| formula | space group | case | theory | remark | result | experiment |
|---|---|---|---|---|---|---|
| Ba₂ZnO₃ | C2/c, no. 15 | - | DD-RSH-CAM | - | calculated minimum direct band gap 5.784 eV | - |
| lead metatantalate | C2/m, no. 12 | - | HSEsol | - | calculated minimum direct band gap 4.645 eV; polycrystalline shear modulus in the Voigt-Reuss-Hill approximation 51.35 GPa; aggregate Young's modulus Y (VRH) 132.8 GPa; VRH Poisson's ratio 0.293; longitudinal wave speed c_L in a polycrystal 4.561 km/s; aggregate shear-wave velocity V_S 2.468 km/s | - |
| aluminum arsenate | P2₁, no. 4 | on the lattice of AlPO4 | PBEsol | - | calculated minimum direct band gap 4.229 eV | - |
| Zn2GeO4 | I-42m | - | HSE06 | - | calculated minimum direct band gap 4.017 eV | Zn2GeO4 (R-3): band gap 4.68 eV |
| Ba2BiTaO6 | R-3 | - | HISS | doubtful: the cells may differ in a second way, such as a distortion that only some of them made, so their differences needn't come from the stated change | calculated minimum direct band gap 4.170 eV | Ba2BiTaO6 (R-3): band gap 3.2 eV (film, 40 nm, optical absorption) |
| Cu₂CdTiS₄ | I4̄2m, no. 121 | -1.5% uniaxial strain along [100] | HSE06 | - | calculated minimum direct band gap 1.819 eV | - |
| CdPbGeO₄ | Pmc2₁, no. 26 | +0.8% biaxial strain in the (100) plane | HSEsol+SOC | doubtful | calculated minimum direct band gap 0.385 eV | - |
| Na₂HfSO₆ | R3̄, no. 148 | - | HISS+SOC | - | calculated minimum direct band gap 6.394 eV; polycrystalline shear modulus in the Voigt-Reuss-Hill approximation 107.1 GPa; aggregate Young's modulus Y (VRH) 271.8 GPa; single-crystal elastic constant C11 352.3 GPa; single-crystal elastic constant C12 125.5 GPa; single-crystal elastic constant C13 117.0 GPa | - |
| Ga₄AlPAs₄ | R3m, no. 160 | -2.25% biaxial strain in the (0001) plane | HSEsol | - | calculated minimum direct band gap 1.673 eV | - |
| ordered Mg₀.₅Zn₀.₅O | Pmmn, no. 59 | - | WC | - | calculated minimum direct band gap 2.901 eV | Mg0.5Zn0.5O (alloy, P63mc): band gap 4.5 eV (film) |
| ZnTaVO₆ | P1, no. 1 | +2% biaxial strain in the (001) plane | HSE12 | - | calculated minimum direct band gap 4.582 eV | - |
| wurtzite gallium phosphide | - | at 1 GPa | evGW0@PBEsol | - | calculated minimum direct band gap 2.305 eV | GaP (P63mc): band gap 2.19 eV (nanostructure, film, 10 K, photoluminescence excitation) |
| TaIrGe | F-43m | +2% biaxial strain in the (110) plane, other dimensions held | HISS | - | calculated minimum direct band gap 2.735 eV | - |
| beta-MoSi2 | P6222 | +5.4% shear strain between [1-100] and [0001] | MN12-L | doubtful: the gap is so narrow that the bands may be crossed or inverted | calculated minimum direct band gap 0.725 eV | - |
| ordered In₀.₈Al₀.₂N | I4̄m2, no. 119 | - | r2SCAN+D3(BJ)-ATM | - | calculated minimum direct band gap 0.395 eV | - |
| AlGeO3 | P-31m | - | DD-r2SCANH | - | calculated minimum direct band gap 6.436 eV | - |
| K2CaMgF6 | Fm-3m | on the lattice of Rb2CaMgF6 | PBEsol | - | calculated minimum direct band gap 6.515 eV | - |
| Li2GeO3 | Cmc21 | - | DSH | - | calculated minimum direct band gap 7.714 eV | optical gap 6.0 eV |
| Cd₂GeSiAs₄ | I4̄, no. 82 | - | DD-r2SCANH | - | calculated minimum direct band gap 0.937 eV | - |
| Al2SeSI2 | P-1 | - | LDA | doubtful: it relaxed to a cell whose proportions differ from the given one's by over 8% | calculated minimum direct band gap 1.558 eV | - |
| Cd5MgS4Te2 | P3m1 | - | r2SCAN | - | calculated minimum direct band gap 0.374 eV | - |
| AlBAs₂ | R3m, no. 160 | at 5 GPa | r2SCAN | - | calculated minimum direct band gap 0.964 eV | - |
| Be2PN3 | Cmc21 | +0.75% uniaxial strain along [001] | rMS-RPBEl | - | calculated minimum direct band gap 5.447 eV | - |
| ordered Ge₀.₅Si₀.₅C | P4̄m2, no. 115 | +1% biaxial strain in the (001) plane | PBEsol | - | calculated minimum direct band gap 1.720 eV | - |
| Cs₂Sn₂PSb | P3m1, no. 156 | - | LDA | - | calculated minimum direct band gap 0.470 eV | - |
| Rb₂YScSe₄ | P2/m, no. 10 | +2.4% uniaxial strain along [001], other dimensions held | PBEsol | - | calculated minimum direct band gap 1.466 eV | - |
| Cd6TiO8 | Fm-3m | - | MS0 | - | calculated minimum direct band gap 0.526 eV | - |
| SrSbNO2 | Ima2 | - | revPBE0 | - | calculated minimum direct band gap 2.124 eV | - |
| WSCl4 | P-1 | at 1 GPa | r2SCAN+D3(BJ) | - | calculated minimum direct band gap 1.941 eV | - |
| ordered In₀.₅Ga₀.₅N | R3m, no. 160 | at 8 GPa | SCAN | - | calculated minimum direct band gap 0.593 eV | In0.5Ga0.5N (alloy, wurtzite, P63mc): band gap 1.75 eV (film, 295 K, optical absorption) |
| γ′-gallium selenide | R3̄m, no. 166 | -4.5% biaxial strain in the (0001) plane, other dimensions held | HSEsol | - | calculated minimum direct band gap 2.724 eV | unstrained GaSe (mixed γ-ε): smallest direct gap 2.13 eV (single crystal, 1.5 K, at zone centre, mixed γ-ε stacking, exciton series fit) |
| RbBiO2 | C2/c | - | WC | - | calculated minimum direct band gap 2.011 eV | - |